Simulation summary

Task: estimate the PET-OMat-S (machine-learned potential) result for Cr3O2Se [P-6m2] (at 5 GPa).
Answer: V/N 15 Å^3/atom

Q: What does HSE06 give for SiSn [P3m1, No. 156] (biaxially strained by -1.5% in the (0001) plane, cell otherwise fixed)?
A: The computed electronic band gap is 0.8 eV.

Task: estimate the PBE+D3(BJ) result for Se [P3121].
Answer: V/N 24 Å^3/atom
As measured, it has a volume of 27.10 Å³/atom (diffraction).

Task: estimate the MACE-MPA-0 (machine-learned potential) result for Mn4O3S3 [R32, No. 155] (ε_biax = +3% in the (0001) plane).
Answer: strain energy Es 10.56 meV/atom and mean in-plane stress (negative in compression) 3.510 GPa

Task: estimate the PBE result for Co [Im-3m].
Answer: calculated density 8.770 g/cm^3, avg. NN distance rNN 2.438 Å, lattice constant a 2.815 Å and average Co-site bond length (8 nearest neighbors) 2.438 Å
Experiment gives it a = 2.827 Å (bcc). Experiment gives Co (α, hexagonal, P63/mmc) a density of 8.9 g/cm³.

Q: What does PBE give for zabuyelite (Li2CO3) (ε_biax = -0.75% in the (100) plane)?
A: The electron effective mass is 1.86 m0.

Q: What does TPSS give for Ta2W3C2N3 [Pm]?
A: The D(E) averaged from about 0.2 eV below to about 0.2 eV above EF is 0.205 states/eV per atom.

Q: What does PBE+D3(BJ) give for In3GaSe2S2 [P3m1, No. 156]?
A: The computed electronic band gap is 0.4 eV.

Task: estimate the r2SCAN result for intermetallic LuPdIn [P-62m, No. 189] (ε_biax = +1% in the (0001) plane) (remark: doubtful).
Answer: strain energy Es 2.120 meV/atom

Q: What does r2SCAN give for TaSi3C4 [Cm, No. 8]?
A: The calculated density is 6.004 g/cm^3, the avg. NN distance rNN is 1.788 Å, the lattice constant a is 9.477 Å, the b-axis length is 2.757 Å, the c-axis length is 6.933 Å and the lattice angle β of the conventional cell is 107.0 °.

Task: estimate the PBE result for CuVOTe [P4/nmm, No. 129] (ε_biax = +1% in the (001) plane).
Answer: D(E) averaged from about 0.2 eV below to about 0.2 eV above EF 0.510 states/eV per atom, DOS spin polarization near EF 73.06 % and largest on-site spin moment 1.837 Bohr magnetons

Q: What does r2SCAN give for lithium strontium tin sulfide (Li2SrSnS4) [I-42m, No. 121]?
A: The V/N is 22 Å^3/atom.
Experiment gives it a volume of 21.94 Å³/atom (296 K, diffraction).

Task: estimate the PET-OMat-S (machine-learned potential) result for InAlPAs [R3m, No. 160] (ε_biax = +1% in the (0001) plane).
Answer: strain energy Es 2.036 meV/atom and mean in-plane stress (negative in compression) 1.276 GPa

Q: What does PBE give for hcp Re [P63/mmc] (+1.6% uniaxial strain along [1-100])?
A: The V/N is 15 Å^3/atom.
As measured, unstrained Re (P63/mmc) has a volume of 14.71 Å³/atom (diffraction).

Q: What does PBE+U give for barium yttrium iron oxide (BaY2FeO5) [P4/mbm, No. 127]?
A: The V/N is 14 Å^3/atom.

Q: What does PBE give for MgZn4CdTe6 [C2]?
A: The computed electronic band gap is 1.3 eV.